Formula	Space group	Case	Functional	Result	observed
hexagonal MgVP2	P63/mmc, #194	-	PET-OMat-S (machine-learned potential)	second-order elastic constant C44 57.68 GPa; largest normal-mode wavenumber at the simulation cell's Brillouin-zone center 369.0 cm^-1; Poisson's ratio (Voigt–Reuss–Hill average) 0.315; polycrystalline longitudinal elastic wave velocity v_l 6.550 km s⁻¹; polycrystalline shear wave velocity 3.405 km s⁻¹; elastic Debye temperature θ_D 449.1 K	-
hexagonal YFeCuNi3	P-6m2, #187	-	MACE-MPA-0 (machine-learned potential)	second-order elastic constant C44 61.01 GPa; largest normal-mode wavenumber at the simulation cell's Brillouin-zone center 272.2 cm^-1; Poisson's ratio (Voigt–Reuss–Hill average) 0.304; polycrystalline longitudinal elastic wave velocity v_l 5.552 km s⁻¹; polycrystalline shear wave velocity 2.946 km s⁻¹; elastic Debye temperature θ_D 404.3 K	-
V3Mn3Pb2	P-6m2	-	PET-OMat-S (machine-learned potential)	second-order elastic constant C44 57.66 GPa; largest normal-mode wavenumber at the simulation cell's Brillouin-zone center 275.9 cm^-1	-
rhombohedral In2GaAlO6	R3, #146	-	SevenNet-0 (machine-learned potential)	second-order elastic constant C44 57.48 GPa; Poisson's ratio (Voigt–Reuss–Hill average) 0.310; polycrystalline longitudinal elastic wave velocity v_l 6.237 km s⁻¹; polycrystalline shear wave velocity 3.272 km s⁻¹; elastic Debye temperature θ_D 489.0 K	-
hexagonal Ta3Ti3BSi2	P-62m, #189	superlattice period 1 + 1	PET-OMAD-S (machine-learned potential)	second-order elastic constant C44 98.45 GPa; largest normal-mode wavenumber at the simulation cell's Brillouin-zone center 658.9 cm^-1; Poisson's ratio (Voigt–Reuss–Hill average) 0.266; polycrystalline longitudinal elastic wave velocity v_l 5.630 km s⁻¹; polycrystalline shear wave velocity 3.177 km s⁻¹; elastic Debye temperature θ_D 428.5 K	-
hexagonal ordered W0.5Mo0.5Se2	P-6m2, #187	-	r2SCAN+rVV10	second-order elastic constant C44 15.91 GPa; Poisson's ratio (Voigt–Reuss–Hill average) 0.211	-
trigonal Al2B2N2AsP	P3m1, #156	superlattice period 1 + 1	MACE-MPA-0 (machine-learned potential)	second-order elastic constant C44 60.25 GPa	-
PtAg4	R-3m	-	PET-OMat-S (machine-learned potential)	second-order elastic constant C44 22.75 GPa; largest normal-mode wavenumber at the simulation cell's Brillouin-zone center 162.4 cm^-1; Poisson's ratio (Voigt–Reuss–Hill average) 0.363; polycrystalline longitudinal elastic wave velocity v_l 3.595 km s⁻¹; polycrystalline shear wave velocity 1.668 km s⁻¹; elastic Debye temperature θ_D 217.0 K	-
trigonal MgCdZn2O4	P3m1, #156	superlattice period 1 + 1	SevenNet-0 (machine-learned potential)	second-order elastic constant C44 25.57 GPa; Poisson's ratio (Voigt–Reuss–Hill average) 0.373; polycrystalline longitudinal elastic wave velocity v_l 5.518 km s⁻¹; polycrystalline shear wave velocity 2.486 km s⁻¹; elastic Debye temperature θ_D 351.1 K	-
rhombohedral B4AsPSb2	R3m, #160	superlattice period 1 + 1	PET-OMAD-S (machine-learned potential)	second-order elastic constant C44 77.72 GPa; Poisson's ratio (Voigt–Reuss–Hill average) 0.220; hardness (Vickers, empirical estimate) 12.58 GPa; polycrystalline longitudinal elastic wave velocity v_l 6.560 km s⁻¹; polycrystalline shear wave velocity 3.932 km s⁻¹; elastic Debye temperature θ_D 523.7 K	-
NiCuAl	I4mm	-	MACE-MPA-0 (machine-learned potential)	second-order elastic constant C44 101.8 GPa; largest normal-mode wavenumber at the simulation cell's Brillouin-zone center 290.9 cm^-1; Poisson's ratio (Voigt–Reuss–Hill average) 0.381	-
1T-hafnium(IV) selenide	P-3m1, #164	-	PBE+D3(BJ)	second-order elastic constant C44 14.77 GPa; Poisson's ratio (Voigt–Reuss–Hill average) 0.205	-
hexagonal ordered Ta0.5Nb0.5C	P-6m2, #187	-	MACE-MPA-0 (machine-learned potential)	second-order elastic constant C44 42.42 GPa; largest normal-mode wavenumber at the simulation cell's Brillouin-zone center 559.5 cm^-1; Poisson's ratio (Voigt–Reuss–Hill average) 0.376; polycrystalline longitudinal elastic wave velocity v_l 6.334 km s⁻¹; polycrystalline shear wave velocity 2.825 km s⁻¹; elastic Debye temperature θ_D 417.9 K	-
tetragonal MnCoPtNi	P4/mmm, #123	-	PET-OMat-S (machine-learned potential)	second-order elastic constant C44 120.1 GPa; largest normal-mode wavenumber at the simulation cell's Brillouin-zone center 256.6 cm^-1; Poisson's ratio (Voigt–Reuss–Hill average) 0.270; polycrystalline longitudinal elastic wave velocity v_l 4.848 km s⁻¹; polycrystalline shear wave velocity 2.721 km s⁻¹; elastic Debye temperature θ_D 387.9 K	-
La2SbF2Br	P4mm	-	DFT (PBE)	second-order elastic constant C44 11.19 GPa; largest normal-mode wavenumber at the simulation cell's Brillouin-zone center 255.1 cm^-1	-
hexagonal LaCeBr6	P-6, #174	-	MACE-MPA-0 (machine-learned potential)	second-order elastic constant C44 22.53 GPa; largest normal-mode wavenumber at the simulation cell's Brillouin-zone center 154.0 cm^-1	-
hexagonal Ag3Au3In2	P-6m2, #187	-	PET-OMAD-S (machine-learned potential)	second-order elastic constant C44 29.18 GPa; largest normal-mode wavenumber at the simulation cell's Brillouin-zone center 165.0 cm^-1; Poisson's ratio (Voigt–Reuss–Hill average) 0.398; polycrystalline longitudinal elastic wave velocity v_l 3.284 km s⁻¹; polycrystalline shear wave velocity 1.349 km s⁻¹; elastic Debye temperature θ_D 174.2 K	-
trigonal Ru4CuNi	P-3m1, #164	superlattice period 1 + 1	PET-OMat-S (machine-learned potential)	second-order elastic constant C44 89.68 GPa; Poisson's ratio (Voigt–Reuss–Hill average) 0.291; polycrystalline longitudinal elastic wave velocity v_l 5.838 km s⁻¹; polycrystalline shear wave velocity 3.171 km s⁻¹; elastic Debye temperature θ_D 445.5 K	-
BaSrTiSnO6	P4/mmm	2 + 2 superlattice	SevenNet-l3i5 (machine-learned potential)	second-order elastic constant C44 93.44 GPa	-
tetragonal AlInMnNi	P4/mmm, #123	superlattice period 2 + 2	PET-OMat-S (machine-learned potential)	second-order elastic constant C44 78.07 GPa; Poisson's ratio (Voigt–Reuss–Hill average) 0.273; polycrystalline longitudinal elastic wave velocity v_l 5.012 km s⁻¹; polycrystalline shear wave velocity 2.802 km s⁻¹; elastic Debye temperature θ_D 381.6 K	-
rutile tin(IV) oxide	P42/mnm, #136	-	DFT (PBE)	second-order elastic constant C44 86.67 GPa; Poisson's ratio (Voigt–Reuss–Hill average) 0.289; polycrystalline longitudinal elastic wave velocity v_l 6.594 km s⁻¹; polycrystalline shear wave velocity 3.592 km s⁻¹; elastic Debye temperature θ_D 514.1 K	C44 = 103 GPa (single crystal, ultrasonic pulse superposition), Poisson's ratio = 0.294 (rutile, 298 K, Hill average from single-crystal constants, ultrasonic pulse), longitudinal speed of sound = 7.14 km/s (rutile, polycrystal), transverse speed of sound = 3.4 km/s (cassiterite), Debye temperature = 555 K (single crystal, from elastic constants, from ultrasonic elastic constants)
rhombohedral Mg2SnSiO6	R3, #146	-	MACE-MPA-0 (machine-learned potential)	second-order elastic constant C44 110.9 GPa; largest normal-mode wavenumber at the simulation cell's Brillouin-zone center 743.4 cm^-1; Poisson's ratio (Voigt–Reuss–Hill average) 0.260; polycrystalline longitudinal elastic wave velocity v_l 8.379 km s⁻¹; polycrystalline shear wave velocity 4.770 km s⁻¹; elastic Debye temperature θ_D 730.5 K	-
tetragonal HfZrSiGeO8	I-4, #82	superlattice period 1 + 1	SevenNet-l3i5 (machine-learned potential)	second-order elastic constant C44 70.24 GPa; largest normal-mode wavenumber at the simulation cell's Brillouin-zone center 811.2 cm^-1; Poisson's ratio (Voigt–Reuss–Hill average) 0.327; polycrystalline longitudinal elastic wave velocity v_l 7.096 km s⁻¹; polycrystalline shear wave velocity 3.597 km s⁻¹; elastic Debye temperature θ_D 550.7 K	-
tetragonal Ti2AgLi	P4mm, #99	-	MACE-MPA-0 (machine-learned potential)	second-order elastic constant C44 27.40 GPa; largest normal-mode wavenumber at the simulation cell's Brillouin-zone center 326.3 cm^-1	-